When calcium indium sulfide (R3m, no. 160) is calculated with PET-OMAD-S+D3(BJ) (machine-learned potential) (remark: without LO-TO splitting), the highest zone-center phonon frequency is 348 cm-1. When Ag2 Al1 Cl6 Na1 (R3, no. 146) (+2.4% biaxial strain in the (10-10) plane) is calculated with PBEsol, the hole mass (harmonic mean over directions) is 3.416 m_e, the energy relative to the unstrained cell is 2.224 meV/atom and the mean in-plane stress, positive in tension is 0.896 GPa. When Mg2 Pd1 (Fm-3m, no. 225) is calculated with CHGNet 0.3.0 (machine-learned potential), the volume is 21.3 Å³/atom. We ran SCAN on Al2 Mn1 (P4/mmm, no. 123) and found that its net magnetic moment is 0.61 μB/atom. We ran SevenNet-l3i5 (machine-learned potential) on Ge4 Ni2 Ti1 Zr1 (P4mm, no. 99) and found that its elastic constant C44 is 60.22 GPa, its Poisson's ratio (Hill average) is 0.310, its longitudinal speed of sound in a polycrystal is 5.165 km/s, its transverse speed of sound in a polycrystal is 2.712 km/s and its elastic Debye temperature is 364.2 K. We ran PET-MAD-S 1.6 (machine-learned potential) on ZnPo (P63mc) (+1% biaxial strain in the (0001) plane) and found that its volume is 32.1 Å³/atom. As measured, unstrained ZnPo (F-43m) has a volume of 31.39 Å³/atom (diffraction). When Hf2Sn (I4/mmm) is calculated with HSE06 (remark: doubtful: the average over energy may be far from the value at the Fermi level itself, and can even change the other way), the density of states within about 0.2 eV of the Fermi level is 0.294 states/eV per atom. We ran LDA (VWN) on α′-Ag3In (-1.2% uniaxial strain along [110]) and found that its density of states within about 0.2 eV of the Fermi level is 0.298 states/eV per atom and its mean Fermi velocity is 12.19 10⁵ m/s. When Ge1 Rh2 Si1 Sr2 (P4mm, no. 99) (-2% biaxial strain in the (001) plane) is calculated with r2SCAN, the lattice constant a is 4.027 Å, the lattice constant c is 9.152 Å, the density is 5.391 g/cm³, the mean distance to the nearest neighbour is 2.654 Å, the shortest distance from Rh to its first shell of neighbours is 2.347 Å and the longest distance from Rh to its first shell of neighbours is 2.447 Å. When Ni3Au3Sn2 (Pm) (+1.6% biaxial strain in the (001) plane, other dimensions held) is calculated with r2SCAN, the density of states within about 0.2 eV of the Fermi level is 0.528 states/eV per atom, the energy relative to the unstrained cell is 6.907 meV/atom and the mean in-plane stress, positive in tension is 4.235 GPa. When C18H14O2Se2 (P-1, no. 2) is calculated with rVV10, the mean electron effective mass is 1.12 m_e. When Al1 Ga1 Ni2 (Fm-3m, no. 225) is calculated with r2SCAN, the formation energy is -0.54 eV/atom.